DFT results

Calculations on AlGaO3 (space group R3c, no. 161) (+2.4% (0001) biaxial strain) with DFT-LDA yield a static relative permittivity of 13.

With DFT-LDA, we obtain for B1 sodium hydride (+2% (001) biaxial strain) a static relative permittivity of 10.

With GGA-PBEsol, we obtain for vacancy-ordered double perovskite cesium hexachlorostannate(IV) (uniaxial strain ∥ [001]: +2.4%, transverse dimensions constant) a static relative permittivity of 6.

Calculations on elpasolite cesium sodium indium chloride (+1.6% (001) biaxial strain) with GGA-PBEsol yield a static relative permittivity of 10.

With GGA-PBE, we obtain for ceria (CeO2) (space group Fm-3m) (+3% uniaxial strain along [111]) a static relative permittivity of 33. When unstrained CeO2 (cubic, Fm-3m) is measured, the static permittivity is 26.

Calculations on InAlO3 (space group R3c, no. 161) with GGA-PBEsol yield a static relative permittivity of 13.

With GGA-PBEsol, we obtain for silver orthovanadate (space group C2/c, no. 15) (remark: doubtful) a static relative permittivity of 12. Measurements on it find a static permittivity of 13 (polycrystal, 92% dense, 298 K, AC impedance spectroscopy).

Calculations on Cu2GaAlO4 (space group P-3m1, no. 164) ((0001) in-plane biaxial strain of +2.4%, no out-of-plane cell relaxation) with GGA-PBEsol yield a static relative permittivity of 10.

Calculations on GeSiO4 (space group Cmmm) (+2.4% uniaxial strain along [100], other dimensions held) with GGA-PBE yield a static relative permittivity of 15.

Calculations on Ba2ScTaO6 (space group P4/mmm, no. 123) ((001) in-plane biaxial strain of -3.6%, no out-of-plane cell relaxation) with GGA-PBE (remark: doubtful) yield a static relative permittivity of 50.

With GGA-PBEsol, we obtain for cadmium metaarsenate (space group P-31m, no. 162) ((0001) in-plane biaxial strain of +3%, no out-of-plane cell relaxation) a static relative permittivity of 13.

With PBE+D3(BJ), we obtain for hafnium chloronitride (space group R-3m, no. 166) ((0001) in-plane biaxial strain of +2.4%, no out-of-plane cell relaxation) a static relative permittivity of 11.

With GGA-PBEsol, we obtain for ordered AlP0.25As0.75 (space group Pmm2, no. 25) (+1% (001) biaxial strain) (remark: doubtful) a static relative permittivity of 11.

With GGA-PBEsol, we obtain for beta-trisilicon tetranitride (-1.6% (0001) biaxial strain) a static relative permittivity of 8. As measured, unstrained Si3N4 (P63/m) has a static permittivity of 7.9 (ceramic, hot-pressed, at 10 GHz).

With GGA-PBE, we obtain for ordered Sc0.5In0.5N (space group P3m1, no. 156) (+2.4% (0001) biaxial strain) (remark: doubtful) a static relative permittivity of 14.

With r²SCAN, we obtain for CdZnSSe (space group Pmm2, no. 25) a static relative permittivity of 10.

With GGA-PBE, we obtain for cubic K2SiF6 (space group Fm-3m) a static relative permittivity of 6.

Calculations on GeHf2O6 (space group C222, no. 21) with GGA-PBE yield a static relative permittivity of 5.

With GGA-PBEsol, we obtain for alpha-cristobalite SiO2 (space group P41212) a static relative permittivity of 4. Experimentally, it has a static permittivity of 3.81 (cristobalite, ceramic, microwave frequency).

Calculations on Na2Cd3Se4 (space group P-43m, no. 215) with GGA-PBEsol (remark: doubtful) yield a static relative permittivity of 10.

With GGA-PBE, we obtain for Na3ClI2 (space group P-3m1, no. 164) (+3% (0001) biaxial strain) a static relative permittivity of 10.

With GGA-PBE, we obtain for O3-sodium cobalt oxide (space group R-3m, no. 166) (remark: doubtful) a static relative permittivity of 11.

Calculations on boron subphosphide (space group R-3m, no. 166) with GGA-PBE yield a static relative permittivity of 8.

With DFT-LDA, we obtain for rubidium fluoride (space group Fm-3m, no. 225) (same cell size and shape as CsF) a static relative permittivity of 13. In experiments on unstrained RbF (NaCl type, Fm-3m), the static permittivity is 6.48.

Calculations on SnO2 (space group P42/mnm) (on the lattice of TiO2) with GGA-PBEsol yield a static relative permittivity of 13. In the lab, unstrained SnO2 (P42/mnm) shows a static permittivity of 12.5.

Calculations on Ca2ZrTiO6 (space group Pmm2, no. 25) with GGA-PBE yield a static relative permittivity of 25.

Calculations on Ge3SiO8 (space group P2) (+3% uniaxial strain along [100]) with GGA-PBE yield a static relative permittivity of 15.

With GGA-PBEsol, we obtain for YCd2InO5 (space group P6_3/mmc, no. 194) (remark: doubtful) a static relative permittivity of 14.

Calculations on K2NaCl3 (space group P-3m1, no. 164) (-1.2% (0001) biaxial strain) with GGA-PBE yield a static relative permittivity of 6.

With GGA-PBEsol, we obtain for rock-salt caesium bromide (space group Fm-3m, no. 225) a static relative permittivity of 6. In experiments on CsBr (Pm-3m), the static permittivity is 6.66 (290 K).

With GGA-PBE, we obtain for hexagonal CsMgCl3 (space group P63/mmc) (-3.6% biaxial strain in the (0001) plane) a static relative permittivity of 8.

Calculations on ordered Ga0.75Al0.25P (space group P3m1, no. 156) with GGA-PBEsol yield a static relative permittivity of 12.